Computed values

crystal; symmetry; case; method; remark; result; observed
the aqueous cleavage of the Si-N bond of Si(NH2)3-NH2 (a cluster model of silicon nitride) by acid hydrolysis with H3O⁺; -; 2 further explicit waters, etchant at 1 mol/L, an alternative to the lowest path found, associative path; ωB97M-V/SMD//B3LYP-D4; "this method missed its lab check; ωB97M-V's Si-N barriers are far below those from measured etch rates"; ΔG‡ at 25 °C (maximum rise in G from the reactants or any prior minimum) 34.6 kJ mol⁻¹; -
Rh(100) slab, initially bare, with S surface coverage of 3.5 atoms per square nanometre; -; removal of one surface atom as Rh(g), 1.15 nm² surface cell; RPBE//r²SCAN+rVV10; "not checked against measurements; an upper bound"; ΔE_removal at the most favorable site found, with any ligands drawn from the surface 5.73 eV; -
short-circuited TiB₂(0001)/Ga₀.₆₇Sc₀.₃₃N(0001)/TiB₂(0001) capacitor with a wurtzite film and Ti-terminated electrodes; -; 8 cation planes thick, ordered alloy with zigzag chains of the rarer cation, AlB₂-type TiB₂ strained to fit the film, single domain; r²SCAN+rVV10; "the same calculation in HSE06 missed its lab check; the electrode is strained by up to 5.3%; an interface reacted; rough, as the potential in the film isn't linear"; "n-type SBH (polarization away from the interface) 0.88 eV; n-type Schottky barrier with polarisation pointing towards the interface 1.23 eV; Schottky barrier for holes ΦBp (P away from the contact) 2.56 eV; depth of the valence-band maximum below the electrode Fermi level (P toward the interface) 2.20 eV"; -
Ta₂AlC; P6₃/mmc; migration of the Si interstitial; r²SCAN; not checked against measurements; "in-plane migration barrier, (001) plane 0.43 eV; Em (3D), upper bound 7.21 eV; formation energy of the highest transition state for Si migration, referenced to bulk Si 2.44 eV"; -
4H-silicon carbide; P6₃mc; Sc(C) center, 4H polytype, Sc on the hexagonal C site and relaxed off it, resembling an interstitial next to a vacancy, q = +3, 2 unpaired electrons, carrier scattering excluded, averaged over directions; r²SCAN + T-matrix and Boltzmann transport; "this method missed its lab check on dopants that give free carriers; the defect's scattering is probably a little low; leaves out scattering by the defect's spin or reorientation"; "phononic thermal conductivity at 300 K with 1 × 10¹⁷ defects per cubic centimeter 425 W/(m K); 300 K lattice thermal conductivity at a defect density of 1E18 cm-3 398 W/(m K); lattice thermal conductivity at 300 K for a defect concentration of 1 × 10¹⁹ cm⁻³ 292 W/(m K); kph (300 K, defect conc. 1e20 cm⁻³) 141 W/(m K)"; -
Cu(iPr-amd) adsorbed on Al-terminated θ-CuAl2(001) precovered with 2.7 CH3CH(CH2)CH3 per nm²; -; 1.83 nm² cell, iPr-amd: N,N'-diisopropylacetamidinate; rev-vdW-DF2; "this method missed its lab check on clean surfaces; the surface itself rearranges; the layer rearranges into a lower form than its reference; the search may have missed a lower arrangement of the layer"; "adsorption energy, with more negative values meaning stronger binding -4.46 eV; shift in adsorption energy vs. the clean surface (positive if weaker) -0.14 eV"; -
monoclinic zirconium dioxide; P2₁/c; As(O) center, oxygen site having 3 zirconium neighbours, mean distance 2.09 Å, excess of spin-up over spin-down worth 1 μB at charge 0 and 0 μB at charge -1; HISS + one-dimensional multiphonon theory with HSE06 coupling; "it has rearranged away from the named sites; one charge is never the lowest (negative U); such values missed their lab check badly, and real capture can be far faster"; direct NMP electron capture cross section, 300 K, charge state 0 1.6e-18 cm²; -
MoO₂I₂* on NH-precovered Mo(321), 12.6 NH nm⁻²; -; surface cell area 1.11 nm²; rev-vdW-DF2; it may split as it lands; "net QTAIM charge on the adsorbate -1.32 e; work function change upon adsorption, ΔΦ 1.18 eV; harmonic ν_max of the adsorbate 939 cm-1"; -
substitutional Mn at a site 5.4 Å below the Cu(100) surface; -; -; r²SCAN+rVV10 on rescaled rev-vdW-DF2 geometries; the same calculation in rev-vdW-DF2 missed its lab check on pure metals; substitutional incorporation energy of an isolated Mn atom, with the displaced Cu placed in solid Cu -3.36 eV; -
bixbyite indium(III) oxide; -; N(O)-V(In) complex, indium site having 6 oxygen neighbours, mean distance 2.19 Å, excess of spin-up over spin-down worth 0 μB at charge +2 and 1 μB at charge +1; HISS; "it has rearranged away from the named sites; one charge is never the lowest (negative U); from an extrapolated curve; such values missed their lab check"; "relaxation energy in charge state +1, from the equilibrium geometry of charge state +2 1.67 eV; electron–phonon coupling strength (Huang–Rhys factor) in charge state +1, from the geometry of charge state +2 40"; -
wurtzite gallium(III) nitride; -; B(Ga)-O(N) complex, charge +1, Cs symmetry, local vibrational mode: the 2nd highest of 10; r²SCAN; -; "ν_harm 909 cm-1; mode wavenumber in the harmonic approximation (defect B as B-10 rather than B-11) 939 cm-1"; -
NbB2; P6/mmm; -; r²SCAN+rVV10 on rescaled r²SCAN geometries; -; ΔEf -0.77 eV per atom; formation enthalpy -180 kJ/mol (one of five measurements, from −0.60 to −0.85 eV, at 298 K)
GaN:Zr (P63mc, [Zr] = 2.7×10²¹ cm⁻³, 6.25% of Ga sites); -; neutral dopants arranged periodically, fixed undoped r2SCAN cell, without spin-orbit interaction; HSE06 on r²SCAN geometries; "this method missed its lab check; dopant states pin the Fermi level, so the carrier count is an estimate"; "optical effective mass along the c axis (undoped host, rigid bands, same electron concentration) 0.476 m0; m_opt,⊥c (undoped host, RBA, matched electron concentration) 0.537 m0"; -
hydroxylated (001) face of monoclinic-phase HfO₂ bearing 7.6 bridging OH groups per square nanometer; -; "C atom (in C9H17N2Zr; bonded to 3 H, N and Zr) of the adsorbed product of the step O-H* + ZrCp(NMe2)3 → O-Zr(C5H5)(NMe2)2* + HNMe2, θ = 0.95 nm⁻²"; r²SCAN on r²SCAN+rVV10 geometries; the product may have lower forms; "ground-state QTAIM charge of C 0.32 e; Bader charge on C in the core-hole state, including the charge of the hole -0.74 e; core-hole-induced increase in the adsorbate's Bader electron count (overestimates CT) 0.18"; -
zinc-blende SiGe; -; Fᵢ-Oᵢ complex, an ordered alloy, charge +1, Cs symmetry, local vibrational mode: the 2nd highest of 5, mainly a stretch of Si-F; HSE06 at r²SCAN's lattice; -; harmonic mode frequency ω (64-site supercell, Brillouin zone sampled at one point) 694 cm-1; -
the reaction Ru(acac)2(CO)2* → Ru(acac)(CO)2* + acac* on Ru(0001) precovered with 12.6 Si per nm²; -; 1.59 nm² cell, acac: acetylacetonate; harmonic transition-state theory on RPBE//rev-vdW-DF2; "the surface itself rearranges; an adsorbed state may be short-lived; the layer has a lower arrangement that the search missed; the search may have missed a lower arrangement of the layer; the path may rise further; only an estimate, as no saddle converged; may be too fast, as any rise to the separated fragments isn't counted; the reactant is unbound in this method, so this means little"; "log10 of the forward rate coefficient in s⁻¹ at 200 °C -5.9; log10 of the forward rate coefficient in s⁻¹ at 300 °C -2.7; log10 of the forward rate coefficient in s⁻¹ at 400 °C -0.5"; -
isolated Rh adatom on Nb(110); -; -; GGA-PBEsol; the same calculation in r2SCAN+rVV10 missed its lab check on barriers; lowest-barrier direction's hop activation energy 0.511 eV; -
amorphous In-Ga-Zn-O (In:Ga:Zn = 2:3:1); -; "In atom (bonded to 6 O; 3.71 Å from the defect) at interstitial H (charge -1; as H on metal; nearest metals Ga at 1.7 Å, In at 1.9 Å, Ga at 2.8 Å, Ga at 3.0 Å and Ga at 3.0 Å)"; HSE06 on r²SCAN geometries; "such values missed their lab check, which had only other elements; a learned potential made the glass; usually not the lowest form at this charge"; quadrupole coupling constant C_Q of ¹¹⁵In -178 MHz; -
oxidation of the Al–P bond in the AlP cluster model Al(OH)₂(H₂O)-PH₂ by H₂O₂ in aqueous solution; -; with 3 extra water molecules treated explicitly, 1 mol L⁻¹ etchant, oxidation via a multistep mechanism; ωB97M-V/SMD//B3LYP-D4; "this method missed its lab check; includes the metal's uptake of water; the metal may hold too few waters"; "Gibbs free energy of the reactant complex relative to the separated reactants at 25 °C -6.5 kJ mol⁻¹; ΔG‡ of the first step (H transfer) measured from the separated reactants at 25 °C 42.3 kJ mol⁻¹; Gibbs energy of the first intermediate relative to the separated reactants, with the bond whole and no new group other than water on the metal, 25 °C -18.4 kJ mol⁻¹; ΔG(separated reactants → transition state 2) for forming the Al–O bond at 25 °C -15.5 kJ mol⁻¹; G(INT2) − G(separated reactants) at 25 °C (bond intact, new non-aqua ligand on the metal) -32.7 kJ mol⁻¹; free energy of the third transition state (2 hydrogen transfers) relative to the isolated reactants at 25 °C -13.2 kJ mol⁻¹"; -
hydroxylated β-Ga₂O₃(010) surface with 5.8 terminal and 5.8 bridging OH groups per nm²; -; "O atom (in C4H10GaO3; bonded to C and O) of the adsorbed product of the step O-GaEt2* + O3 → O-GaEt(CH2CH2-OOOH)* (earlier: GaEt3 binds at O-H and loses Et as C2H6), θ = 0.73 nm⁻²"; r²SCAN ΔSCF on r²SCAN+rVV10 geometries; "not checked against measurements; the product may have lower forms"; initial-state term of ΔEB(O 1s) relative to O bonded to O in gaseous O₃ -0.90 eV; -
Bi on W's site in amorphous WSi2; -; mean over sites; r²SCAN; a learned potential made the glass; "Bader partial charge of bismuth 0.17 e; volume of the Bader basin of Bi 21.0 Å3; μ(Bi) 0 Bohr magnetons; shortest interatomic distance from Bi 2.68 angstrom"; -
a-Zr₂Al₂O₇; -; one triplet O2 molecule, at one cell's bottleneck, in a ring of 3 Al, 3 Zr and 6 O atoms, centred 0.66 Å from the nearest atom of the undisturbed glass, closest contact O to Zr 2.18 Å; rev-vdW-DF2 on r²SCAN+rVV10 geometries; "not checked against measurements; a learned potential made the glass; bonds of the glass change; the search can miss sites where the gas takes an electron or reacts; for the intact gas, which may also react with the glass"; "energy barrier for permeation from the gas phase to the highest saddle point on the most favourable path through the glass 3.13 eV; ETS − E_min for diffusion (TS: highest point of the easiest path through the glass, min: lowest-energy site) 2.25 eV"; -
a-Ga-Zn-O (cation ratio Ga:Zn = 2:1); -; "Ga atom (bonded to 4 O; 3.10 Å from the defect) at an O vacancy holding two H (charge +2; as one H on metal and a hydroxyl; the missing O was bonded to 2 Ga and 1 Zn; nearest metals Ga at 1.7 Å, Zn at 2.0 Å, Ga at 2.5 Å, Zn at 2.9 Å and Ga at 3.1 Å)"; LAK on r²SCAN geometries; "such values missed their lab check; a learned potential made the glass; includes a lasting rearrangement of the glass"; ⁷¹Ga C_Q 11.1 MHz; -
a-La₂O₃; -; reaction La-O + NH3 → La-NH2 + H-O of one molecule with one La-O bond, single representative site, r(La–O) = 2.36 Å, 6 O on the attacked La, 4 La on the leaving O, angles to the bond 100°/120°/133°; r²SCAN+rVV10; "not checked against measurements; a learned potential made the glass; other bonds change too; the search is unsure in glasses with a metal"; pre-reactive complex energy relative to the separated reactants (free molecule and empty glass) 0.23 eV; -